rev-vdW-DF2 run on boron nitride (BN) in P6̄m2 finished: V/N = 8.8 Å^3/atom; vs measured: BN (F-43m): volume = 5.91 Å³/atom (diffraction)
BLYP run on Nb₂VN₃ in Immm, at 1.5 GPa (remark: doubtful) finished: V/N = 10.7 Å^3/atom
r2SCAN run on HfZrNb2Si4 in Pmm2 finished: V/N = 17.0 Å^3/atom
r2SCAN run on indium fluoride (InF₃) in Pm3̄m, -1.2% isotropic strain within the (001) plane finished: V/N = 17.4 Å^3/atom; vs measured: unstrained InF3 (R-3c): volume = 15.19 Å³/atom (diffraction)
r2SCAN+rVV10 run on W₃RuCN₃ in P3m1 finished: V/N = 10.2 Å^3/atom
PBEsol run on anatase TiO2 in I41/amd, at 8 GPa finished: V/N = 10.9 Å^3/atom; vs measured: TiO2 (I41/amd) at ambient pressure: volume = 11.36 Å³/atom (diffraction)
PBE+U run on CuFeAsO₄ in Pnma finished: V/N = 12.5 Å^3/atom
SevenNet-l3i5 (machine-learned potential) run on half-Heusler ThNiSn finished: V/N = 23.6 Å^3/atom; vs measured: volume = 23.31 Å³/atom (diffraction)
PBE run on GeSi₂O₆ in C222, +1% uniaxial deformation along [010] finished: V/N = 15.2 Å^3/atom
PBE run on K₆ZnSe₄ in P6₃mc, at 0.5 GPa finished: V/N = 32.6 Å^3/atom
PBEsol run on SrCaRu2O6 in Amm2, -1% uniaxial strain along [010] finished: V/N = 11.3 Å^3/atom
PBE run on Ba₂LaRuO₆ in C2/m, at 5 GPa finished: V/N = 15.4 Å^3/atom; vs measured: Ba2LaRuO6 (P-1) at ambient pressure: volume = 15.59 Å³/atom (diffraction)